According to SevenNet-l3i5 (machine-learned potential), Ca1 Hf2 O5 (Cmcm, orthorhombic) has a bulk modulus of 146 GPa.
According to Stillinger-Weber (force field), Cd6 Hg1 Se1 Te6 (Cm, monoclinic) has a bulk modulus of 44 GPa.
At the SevenNet-l3i5 (machine-learned potential) level, Ba1 O6 Sr1 Ti1 Zr1 (Pmm2, orthorhombic) shows a bulk modulus of 130 GPa.
At the rigid-ion Morse (force field) level, Ba7CaZr8O24 (Pm-3m) shows a bulk modulus of 181 GPa.
As measured, NbC (Fm-3m) has a bulk modulus of 311 GPa (NaCl type). At the MACE-MPA-0 (machine-learned potential) level, rock-salt niobium monocarbide (Fm-3m, cubic) shows a bulk modulus of 335 GPa.
In experiments on ZrS2 (P-3m1), the bulk modulus is 32.7 GPa (powder, synchrotron XRD without pressure medium). According to optB88-vdW, zirconium disulfide (P63mc, hexagonal) has a bulk modulus of 41 GPa.
At the MACE-MPA-0 (machine-learned potential) level, As1 Ga1 In1 P1 (Pmm2, orthorhombic) shows a bulk modulus of 64 GPa.
At the MACE-MPA-0 (machine-learned potential) level, Ag1 Cu3 Pt2 (Pm, monoclinic) shows a bulk modulus of 165 GPa.
At the PET-OMAD-S (machine-learned potential) level, Zr4AgCu (C2/m) shows a bulk modulus of 106 GPa.
At the WC level, In3 Pb1 (Cmmm, orthorhombic) shows a bulk modulus of 42 GPa.
According to DFT-LDA, AlGaN2 (P3m1) has a bulk modulus of 207 GPa.
At the DFT (PBE) level, C2 Ta1 Ti1 (P4/mmm, tetragonal) shows a bulk modulus of 292 GPa.
According to PET-MAD-S 1.6 (machine-learned potential), Cl1 Cs1 I2 Sn1 (Pmmm, orthorhombic) has a bulk modulus of 18 GPa.
At the DFT-LDA level, Ag2 Ba1 S2 (P-3m1, trigonal) shows a bulk modulus of 76 GPa.
According to MACE-MPA-0+D3(BJ) (machine-learned potential), In6 N8 Si1 Zn1 (Pm, monoclinic) has a bulk modulus of 116 GPa.
At the PET-OMat-S (machine-learned potential) level, Ag4 Au1 Cu1 Sn2 (Amm2, orthorhombic) shows a bulk modulus of 75 GPa.
According to DFT (PBE), SiPb (P63/mmc) has a bulk modulus of 50 GPa.
At the SevenNet-0 (machine-learned potential) level, Au1 Na3 O1 (Pm-3m, cubic) shows a bulk modulus of 33 GPa.
In the lab, InSb (zincblende, F-43m) shows a bulk modulus of 47.4 GPa. According to DFT (PBE), wurtzite InSb (P63mc) has a bulk modulus of 37 GPa.
At the PET-OMat-S (machine-learned potential) level, Hf4 N5 V1 (R-3m, rhombohedral) shows a bulk modulus of 245 GPa.
According to AM05, Bi3 La4 Sb1 (Pm-3m, cubic) has a bulk modulus of 52 GPa.
At the PET-OMat-S (machine-learned potential) level, Al1 In1 N4 Sc2 (C2/m, monoclinic) shows a bulk modulus of 193 GPa.
At the PET-OMat-S (machine-learned potential) level, In3GaAl2N6 (P3m1) shows a bulk modulus of 144 GPa.
At the MACE-MPA-0 (machine-learned potential) level, O6 Sb1 Sn2 Tl1 (Amm2, orthorhombic) shows a bulk modulus of 105 GPa.
According to PET-OMAD-S (machine-learned potential), Al2 As2 Sc1 Ta1 (F222, orthorhombic) has a bulk modulus of 116 GPa.
According to SevenNet-0 (machine-learned potential), Al1 La2 O6 V1 (P4/mmm, tetragonal) has a bulk modulus of 167 GPa.
At the SevenNet-l3i5 (machine-learned potential) level, Cu6 Ga1 Ge1 (Pmm2, orthorhombic) shows a bulk modulus of 130 GPa.
At the PBE+D3(BJ) level, Hf1 S3 Se1 Zr1 (P3m1, trigonal) shows a bulk modulus of 39 GPa.
According to MACE-MPA-0 (machine-learned potential), Mn2STe (P3m1) has a bulk modulus of 33 GPa.
Measurements on Tc (P63/mmc) find a bulk modulus of 281 GPa (hcp, polycrystal, 298 K). According to SevenNet-l3i5 (machine-learned potential), hexagonal close-packed technetium has a bulk modulus of 292 GPa.
At the PET-MAD-S 1.6 (machine-learned potential) level, Al2 As1 Bi1 (P3m1, trigonal) shows a bulk modulus of 54 GPa.
According to GFN1-xTB (tight binding), Br1 Cl1 Cu2 (Amm2, orthorhombic) (remark: doubtful: it relaxed to a cell whose proportions differ from the given one's by over 8%) has a bulk modulus of 67 GPa.